DFT results

BaSrCo2O6 (space group P-6m2)
functional: r²SCAN
bulk elastic modulus: 103 GPa

Ba5Nb4O15 (space group P-3m1)
functional: r²SCAN+rVV10
total magnetic moment per atom: 0.00 μB per atom

Zr2Ir6B (space group Fm-3m), (331) slab
functional: r²SCAN
surface formation energy: 2.90 J/m²

Bi12SiO20 (space group I23)
functional: r²SCAN
ΔE_f: -1.47 eV/atom

CuCdAlS3 (space group Cm), cobalt atom occupying an aluminum lattice site (CoAl)
functional: the study of a defect (r²SCAN, against HSE06's band edges)
defect formation enthalpy at mid-gap E_F under the growth conditions most favourable to the defect: -0.11 eV

MgHg2Se3 (space group Imm2)
functional: G₀W₀@r²SCAN (with r²SCAN's spin-orbit coupling added)
calculated ΔE_g (direct minus fundamental, SOC-corrected G0W0): 0.00 eV

AlTiN2 (space group P4/mmm), (001) surface
functional: the study of adsorption in HSE06+D4 (starting from r²SCAN's structures)
remark: on one of two sides that nearly tie
HSE06+D4 adsorption energy of hydrogen: -0.70 eV
adsorption energy E_ads of OH calculated using HSE06 with the D4 dispersion correction: -1.80 eV
hydrogen adsorption energy minus OH adsorption energy from HSE06 with the D4 dispersion correction: 1.09 eV

Nb5Ge (space group Cmmm), beryllium interstitial (Be(i))
functional: r²SCAN
total magnetic moment of the cell with one extra Be atom relative to the pristine cell: 0.00 μ_B

Ga2TeSe2 (space group I41md)
functional: DD-RSH-CAM
calculated electronic band gap from the dielectric-dependent range-separated hybrid DD-RSH-CAM: 2.79 eV

MgZnO2 (space group Pmc21)
functional: r²SCAN+rVV10
calculated E_g: 2.62 eV
measured: MgZnO2 (alloy, P63mc): band gap = 4.5 eV (film)

KPr2AgS4 (space group Cmcm)
functional: r²SCAN+rVV10
remark: 4f moments left out
total magnetic moment per atom: 0.00 μB per atom

SrAu5 (space group P6/mmm)
functional: r²SCAN
total magnetic moment per atom: 0.00 μB per atom

Ti3SiN2 (space group P63/mmc)
functional: r²SCAN
ΔE_f: -1.52 eV/atom

post-perovskite MgGeO3 (space group Cmcm)
functional: r²SCAN+rVV10
mean atomic volume: 9.0 A^3/atom
measured: MgGeO3 (C2/c): volume = 10.88 Å³/atom (293 K, diffraction)

Li3Ni4Ge2 (space group P-3m1)
functional: r²SCAN
bulk elastic modulus: 110 GPa

Li2RhGa (space group F-43m)
functional: r²SCAN
modulus of rigidity (G): 39 GPa
E-modulus: 102 GPa

CePd2Sn3 (space group Pbcm)
functional: r²SCAN
ΔE_f: -0.69 eV/atom

Cs2LiVO4 (space group Cmc21), (100) slab
functional: r²SCAN+rVV10
E_vac − E_VBM (semilocal DFT): 6.07 eV
electron affinity (semilocal DFT): 1.65 eV

Ag2CdSiSe2S2 (space group Pc)
functional: r²SCAN
total magnetic moment per atom: 0.00 μB per atom

BaZn(CO3)2 (space group R-3)
functional: r²SCAN
modulus of rigidity (G): 27 GPa
E-modulus: 72 GPa

Bi24IrTe23Se24 (space group Cm), (100) slab
functional: r²SCAN+rVV10
surface formation energy: 0.35 J/m²

FeCo4Ni4 (space group I4/mmm), (301) surface
functional: r²SCAN
E_ad of O using r²SCAN: -0.466 eV

Hf3O (space group R-3c), (10-11) slab
functional: r²SCAN
work function φ: 3.23 eV

AcNbO4 (space group I41/a)
functional: HSE
calculated minimum direct band gap: 6.16 eV
mass density: 6.97 g/cc
E_compound − E_competing phases: -109 meV per atom

MgRhZn2 (space group Fm-3m)
functional: r²SCAN
mass density: 7.44 g/cc
cohesive energy E_c: 2.88 eV/atom
DOS at E_F: 0.371 per eV per atom

MnCoAl5 (space group P4/mmm), neutral manganese monovacancy (VMn)
functional: r²SCAN
total magnetic moment change ΔM upon vacancy formation: -4.04 μ_B

InSn4Bi (space group C2/m), (111) slab
functional: RPBE
RPBE-calculated oxygen adsorption energy ΔE_O*: 0.67 eV
adsorption energy of CO calculated with the RPBE functional: 0.02 eV
RPBE-calculated ΔE_ads(O) − ΔE_ads(CO): 0.66 eV

La5PS4 (space group I4/mmm)
functional: r²SCAN+rVV10
mass density: 5.51 g/cc
E_compound − E_competing phases: 10 meV per atom
cohesive energy E_c: 6.06 eV/atom
DOS at E_F: 0.46 per eV per atom

Zn8MoTe7O32 (space group C2), (10-1) slab
functional: r²SCAN
surface formation energy: 0.97 J/m²

PtTeSe (space group P3m1)
functional: r²SCAN+D4
total magnetic moment per atom: 0.00 μB per atom

(NO2)8PaSb7F48 (space group Immm)
functional: optB86b-vdW
mass density: 3.51 g/cc
E_compound − E_competing phases: 0 meV per atom

K3ScSb2 (space group Ibam)
functional: r²SCAN+rVV10
mass density: 2.87 g/cc
E_compound − E_competing phases: -27 meV per atom
cohesive energy E_c: 2.87 eV/atom